formula; symmetry; case; method; result; experiment
beta-MoZnO4; -; uniaxial [001] strain of +3%; LC-ωPBE; calculated band gap 9.14 eV; MoZnO4 (P2/c): optical gap 3.17 eV (at an unstated temperature, by optical absorption, on a powder of microcrystals)
Al2ZnMgSr; I-4m2; -; r2SCAN+D3(BJ); density of states within about 0.2 eV of the Fermi level 0.417 states/eV per atom; -
Ta3NaLi2O9; P-3m1; -; MACE-MPA-0+D3(BJ) (machine-learned potential); formation energy -2.79 eV per atom; -
Au2Ba; P6/mmm; -; hybrid DFT (HSE06); volume 28.8 Å³ per atom; volume 27.44 Å³/atom (diffraction)